Simulation summary

revPBE predicts that PdCrO2 in R-3m has a lattice constant a of 2.960 Å and a lattice constant c of 18.394 Å. As measured, it has a = 2.923, c = 18.093 Å (delafossite, 300 K, hexagonal setting, synchrotron X-ray powder diffraction).

PBE0 predicts that boron nitride in F-43m has a lattice constant a of 3.597 Å. Experiment gives it a = 3.615 Å (zinc blende, high-pressure form).